Task: estimate the rev-vdW-DF2 result for TiTa$_{2}$C$_{3}$ (P$\bar{3}$m1) (remark: doubtful: it includes the strain energy of another functional's geometry).
Answer: formation energy -0.81 eV per atom

Task: estimate the rVV10 result for PbGeMoO$_{6}$ (P312).
Answer: calculated E$_{gap}$ 0.56 eV

Q: What does DFT-LDA give for 3R-niobium disulfide?
A: The elastic constant C$_{13}$ is 14.14 GPa, the elastic constant C$_{33}$ is 69.82 GPa, the elastic constant C$_{44}$ is 12.66 GPa and the Voigt-Reuss-Hill Poisson ratio ν$_{VRH}$ is 0.277.

Task: estimate the DFT (PBE) result for LaNdCuO$_{4}$ (I4mm) (uniaxial [110] strain of -0.8%).
Answer: density of states N(E) averaged over approximately E$_{F}$ ± 0.2 eV 0.815 states/eV per atom, spin polarization near the Fermi level 89.70 %, largest local magnetic moment (spin contribution) 2.674 μ_B and longitudinal stress in uniaxial tension (+) or compression (−) -2.086 GPa

Q: What does DFT-LDA give for Ta$_{2}$Se (P4/nmm)?
A: The calculated E$_{gap}$ is 0.00 eV.
Experimentally, it has a band gap of 0 eV (a metal, no gap).

Q: What does MACE-MPA-0 (machine-learned potential) give for Ga2BP3 (Imm2) (+3% biaxial strain in the (001) plane)?
A: The volume per atom is 18.0 Å³/atom.

Q: What does r2SCAN+rVV10 give for Hf$_{3}$ZrS$_{6}$Se$_{2}$ (Pm) (biaxially strained by +1.5% in the (001) plane)?
A: The calculated E$_{gap}$ is 0.92 eV.

Q: What does GFN1-xTB (tight binding) give for B$_{7}$N$_{2}$P$_{3}$As$_{2}$ (Imm2)?
A: The Debye temperature Θ$_{D}$ from the average sound velocity is 889.5 K.

Task: estimate the RPBE result for cubic perovskite potassium magnesium fluoride (biaxially strained by -1% in the (110) plane).
Answer: calculated E$_{g}$ (direct) 7.277 eV

Task: estimate the DFT (r2SCAN) result for GeSnCSe (R3m) (pressurized to 2 GPa).
Answer: volume per atom 18.8 Å³/atom

Q: What does DFT (PBE) give for CoAg$_{2}$Cu (Ama2)?
A: The calculated E$_{gap}$ is 0.00 eV.

Task: estimate the DFT (PBEsol) result for AgCuGa2Se4 (I-4).
Answer: cell length a 5.738 angstrom, lattice constant c 11.21 angstrom, crystal density 5.641 g cm⁻³, mean distance to the closest neighbouring atom 2.435 angstrom, shortest Ag nearest-neighbour distance 2.577 angstrom and maximum first-shell bond length around silver 2.577 angstrom

Task: estimate the SevenNet-l3i5 (machine-learned potential) result for WC-type MoN (P-6m2) (remark: without LO-TO splitting).
Answer: ω$_{max}$(Γ) 367 1/cm

Task: estimate the DFT (r2SCAN) result for Na3As-type sodium antimonide (biaxially strained by -0.75% in the (0001) plane).
Answer: volume per atom 28.7 Å³/atom
As measured, unstrained Na3Sb (P63/mmc) has a volume of 29.48 Å³/atom (diffraction).

Task: estimate the DFT (r2SCAN) result for lanarkite (Pb$_{2}$SO$_{5}$).
Answer: volume per atom 15.7 Å³/atom
In the lab, it shows a volume of 15.61 Å³/atom (diffraction).

Q: What does DFT (PBEsol) give for ScNbNi$_{2}$ (Pm)?
A: The formation energy is -0.30 eV per atom.

Q: What does rSCAN give for CaCdBe$_{6}$S$_{8}$ (P$\bar{4}$2m)?
A: The average electron effective mass is 0.56 m_0.

Task: estimate the DFT (PBE) result for Ga$_{3}$N$_{2}$As (Imm2) (remark: doubtful).
Answer: density of states N(E) averaged over approximately E$_{F}$ ± 0.2 eV 0.049 states/eV per atom

Q: What does DFT (PBEsol) give for an atomically thin sheet of Zr$_{2}$SSe$_{2}$Te (biaxially strained in plane by -1%) (remark: doubtful)?
A: The work function Φ is 5.09 eV.

Task: estimate the DFT (r2SCAN) result for ordered GaSe$_{0.25}$S$_{0.75}$ (Pm).
Answer: volume per atom 23.6 Å³/atom

Task: estimate the DFT-LDA result for trinickel silicide (Pm$\bar{3}$m) (cell parameters taken from Ni$_{3}$Ge).
Answer: net magnetic moment μ 0.00 Bohr magnetons per atom

Q: What does PET-OMat-S (machine-learned potential) give for Cr3MnSe4 (P2/m) (remark: not the ground state)?
A: The formation energy is -0.31 eV per atom.

Q: What does DFT (r2SCAN) give for SrMnPbO$_{4}$ (P2$_{1}$2$_{1}$2$_{1}$)?
A: The net magnetic moment μ is 0.43 Bohr magnetons per atom.

Task: estimate the DFT (PBEsol) result for Cu2ZnSnSe4 (I-42m) (+3% biaxial strain in the (001) plane).
Answer: volume per atom 23.8 Å³/atom
When unstrained Cu2ZnSnSe4 (I-42m) is measured, the volume is 22.93 Å³/atom (diffraction).